## CrAsSe (P2$_{1}$3, cubic)
r2SCAN results
maximum site-projected spin moment: 3.072 μB
Voigt-Reuss-Hill Poisson ratio ν$_{VRH}$: 0.222
speed of sound (longitudinal, polycrystalline): 5.352 km s⁻¹
polycrystalline transverse sound velocity: 3.199 km s⁻¹
θ$_{D}$^el: 393.9 K

## TaV$_{2}$SnS$_{8}$ (P2/m, monoclinic)
PBEsol+DMFT results
maximum long-time d-shell magnetic moment in the paramagnetic phase: 1.635 μB
largest instantaneous d-shell magnetic moment: 2.244 μB
quasiparticle mass enhancement 1/Z: 2.442

## In5As2Sb3 (Cm), Se substituting for Sb (site 2 of 3), 1 in 9
r2SCAN results
calculated HOMO-LUMO energy gap ΔE$_{HL}$: 0.000 eV

## PtPdGe$_{4}$ (R$\bar{3}$m, rhombohedral), gold replacing platinum, 1/4 substitution
r2SCAN results
near-Fermi-level density of states (DOS, window half-width ≈ 0.4 eV): 0.405 states/eV per atom

## B$_{3}$N$_{2}$As (P3m1, trigonal), neutral antisite boron on the arsenic sublattice (site 2 of 2), 48-atom simulation cell
HSE06 results
near-Fermi-level density of states (DOS, window half-width ≈ 0.4 eV): 0.036 states/eV per atom

## WMo8Pt3 (P2/m), neutral Mo vacancy (site 1 of 5), 24-atom cell
r2SCAN+SOC results
near-Fermi-level density of states (DOS, window half-width ≈ 0.4 eV): 0.850 states/eV per atom

## InAlI$_{4}$ (P2$_{1}$/m, monoclinic), neutral iodine vacancy defect (site 1 of 6), 24-atom simulation cell
rVV10 results
net spin magnetic moment per cell: 1 μB
maximum site-projected spin moment: 0.233 μB

## Ag$_{3}$Sn (Imm2, orthorhombic), (100) surface plane, 6.3 Å thick film
HSE06 results
calculated E$_{gap}$: 0.00 eV
expt.: bulk Ag3Sn (Pmmn): band gap 0 eV (a metal, no gap)

## B8 baria, (11$\bar{2}$0) surface plane, 7.5 Å thick film
r2SCAN+rVV10 results
conduction band minimum below the vacuum level: 0.64 eV
expt.: BaO (Fm-3m): electron affinity 1 eV (single crystal, approximate value, optical)

## Pd6Ag2Ge (P-62m), neutral Ge-on-Ag antisite, 27-atom cell, from the pure elements
r2SCAN+D3(BJ)-ATM results
ΔE$_{f}$: -1.26 eV

## Cr$_{2}$Ag$_{2}$SbS$_{6}$ (C2/m, monoclinic)
HSE06 results
maximum site-projected spin moment: 2.884 μB

## Mn$_{7}$P$_{4}$ (P$\bar{6}$m2, hexagonal)
r2SCAN results
near-Fermi-level density of states (DOS, window half-width ≈ 0.4 eV): 0.509 states/eV per atom
degree of spin polarisation around E$_{F}$: -16.96 %
maximum site-projected spin moment: 4.001 μB

## V2O5 (P21/c), sheet, 2 layers
r2SCAN+D3(BJ) results
ionization energy: 9.12 eV

## MnSnS$_{4}$ (P2/m, monoclinic), 2D slab, layer count 3
HSE06 results
remark: doubtful
calculated E$_{gap}$: 0.45 eV

## SnGeO$_{3}$ (Cmcm, orthorhombic)
MACE-MPA-0+D3(BJ) (machine-learned potential) results
formation energy from the elements: -1.59 eV per atom

## Cu$_{4}$Ni$_{2}$SiGeO$_{10}$ (Cm, monoclinic)
LDA results
net magnetic moment μ: 0.17 μB/atom

## Ir$_{3}$Rh$_{2}$ (I4/mmm, tetragonal)
LDA results
near-Fermi-level density of states (DOS, window half-width ≈ 0.4 eV): 1.118 states/eV per atom

## CuBO2 (I-42d), (110) surface, 9.1 Å film
r2SCAN+D3(BJ)-ATM results
E$_{surf}$: 0.71 J/m²

## Sr$_{2}$CrO$_{3}$ (Immm, orthorhombic)
TM results
near-Fermi-level density of states (DOS, window half-width ≈ 0.4 eV): 0.346 states/eV per atom
degree of spin polarisation around E$_{F}$: 61.59 %
maximum site-projected spin moment: 2.832 μB

## AuAgSb (F$\bar{4}$3m, cubic)
r2SCAN results
near-Fermi-level density of states (DOS, window half-width ≈ 0.2 eV): 0.335 states/eV per atom
mean carrier speed at the Fermi energy: 9.779 10⁵ m/s

## Pt$_{6}$Cu$_{5}$Al (Cmmm, orthorhombic), (010) surface plane, 5.9 Å thick film
r2SCAN+SOC results
workfunction: 5.12 eV

## TiPd$_{2}$In (P6$_{3}$/mmc, hexagonal), (10$\bar{1}$0) surface plane, 11.4 Å thick film
r2SCAN results
near-Fermi-level density of states (DOS, window half-width ≈ 0.2 eV): 0.659 states/eV per atom

## Ag2GeS3 (Cc)
HSE06 results
V/N: 22.6 Å3/atom
expt.: Ag2GeS3 (Cmc21): volume 22.06 Å³/atom (diffraction)

## CdZn$_{4}$Te$_{5}$ (Cm, monoclinic), (010) surface plane, 4.3 Å thick film
sX-LDA results
calculated E$_{gap}$: 2.78 eV